1. orthorhombic TaW2O8 (Amm2), uniaxially strained by +1.6% along [010]: GGA-PBEsol volume 11.7 Å³/atom
2. orthorhombic FePd3B2 (Fmm2): LDA (remark: not the ground state) net magnetic moment 0.42 μB/atom
3. trigonal SnPtS4 (P3m1): WC (remark: doubtful) hole mass (harmonic mean over directions) 1.083 m_e
4. Ga3PAs2 (Imm2), on the lattice of In3PAs2: PET-OMAD-S (machine-learned potential) shear modulus (Hill average) 30.95 GPa, Young's modulus (Hill average) 62.01 GPa, Poisson's ratio (Hill average) 0.002, longitudinal speed of sound in a polycrystal 3.958 km/s, transverse speed of sound in a polycrystal 2.796 km/s, elastic Debye temperature 299.9 K
5. tetragonal lead titanate (P4mm), -2% (001) biaxial strain: GGA-PBEsol lattice constant a 3.797 Å, density 7.761 g/cm³, mean distance to the nearest neighbour 1.980 Å, shortest distance from Pb to its first shell of neighbours 2.477 Å, longest distance from Pb to its first shell of neighbours 2.770 Å, strain normal to the (001) plane 7.335 %; vs experimental value: unstrained PbTiO3 (P4mm): density = 7.9 g/cm³ (single crystal); unstrained PbTiO3 (tetragonal perovskite, P4mm): a = 3.902, c = 4.143 Å
6. orthorhombic Ge2CO6 (C222), at p = 7.5 GPa: HSE06@PBE theoretical band gap 5.54 eV
7. hexagonal zinc germanium nitride (P-6m2), lattice fixed to that of ZnSiN2: r2SCAN+rVV10 theoretical band gap 0.00 eV; vs experimental value: unstrained ZnGeN2 (Pna21): band gap = 3.2 eV (powder, diffuse reflectance at room temperature)
8. orthorhombic MnCo3Pt2Pd2 (Pmmm): MACE-MPA-0 (machine-learned potential) lowest optical phonon at the zone centre (negative if imaginary) 87.15 cm⁻¹
9. aluminum nitride, uniaxially strained by +1% along [11-20]: GGA-PBE (remark: without LO-TO splitting) highest zone-center phonon frequency 705 cm-1; vs experimental value: AlN (F-43m): highest zone-centre phonon = 646 cm⁻¹ (film, infrared spectroscopic ellipsometry)
10. tetragonal Mn2Al2PbSi (P4mm): LDA net magnetic moment 0.45 μB/atom
11. potassium chloride: B3PW91 theoretical smallest direct gap 7.038 eV; vs experimental value: band gap = 8.5 eV
12. ScTeCl, two-dimensional structure: LDA hole mass (harmonic mean over directions) 1.511 m_e
13. orthorhombic tantalum pentoxide (Pbam): PBE0@PBE theoretical smallest direct gap 5.599 eV; vs experimental value: Ta2O5 (Amm2): band gap = 4.0 eV (powder, diffuse reflectance)
14. hexagonal Li2Pd (P6/mmm): WC density of states within about 0.2 eV of the Fermi level 0.233 states/eV per atom, mean Fermi velocity 8.615 10⁵ m/s, Drude plasma energy (mean over directions) 5.974 eV, Drude plasma energy (in the basal plane) 4.589 eV, Drude plasma energy (along c) 8.060 eV, resistivity times mean free path, ρλ (mean over directions) 12.57 10⁻¹⁶ Ω m²
15. rhombohedral NaSn2As2 (R-3m), +1% (0001) biaxial strain: r2SCAN+D3(BJ) density of states within about 0.2 eV of the Fermi level 0.311 states/eV per atom
16. rhombohedral RhPt (R-3m), +2.4% [1-100]/[11-20] shear strain: GGA-PBE density of states within about 0.2 eV of the Fermi level 1.791 states/eV per atom, mean Fermi velocity 4.084 10⁵ m/s, energy relative to the unstrained cell 2.433 meV/atom, shear stress 2.279 GPa
17. W3MoO12 (Pmm2), +2.4% uniaxial strain along [010], other dimensions held: GGA-PBE (remark: doubtful) hole mass (harmonic mean over directions) 1.728 m_e
18. trigonal Sn3GeSi2 (P3m1): SevenNet-l3i5 (machine-learned potential) volume 28.3 Å³/atom
19. Mo3Fe3N (Fd-3m), -3% uniaxial strain along [110]: r2SCAN+rVV10 (remark: not the ground state) net magnetic moment 1.02 μB/atom
20. tetragonal Ba2TiSnO6 (P4/mmm): revPBE theoretical smallest direct gap 2.501 eV
21. tetragonal WRhCo2 (P4/mmm), lattice fixed to that of TaRhCo2: GGA-PBE density of states within about 0.2 eV of the Fermi level 0.611 states/eV per atom, mean Fermi velocity 2.895 10⁵ m/s, spin polarisation near the Fermi level -21.62 %, largest spin moment on one atom 0.464 μB, Drude plasma energy (mean over directions) 3.828 eV, Drude plasma energy (in the basal plane) 3.721 eV
22. trigonal WSiGe (P3212), uniaxially strained by +1.5% along [0001]: r²SCAN volume 14.3 Å³/atom
23. monoclinic TaNbNi2Al4 (Cm), at p = 10 GPa: LDA density of states within about 0.2 eV of the Fermi level 0.739 states/eV per atom
24. trigonal Al5GaN6 (P3m1): PET-OMAD-S (machine-learned potential) formation energy -1.34 eV/atom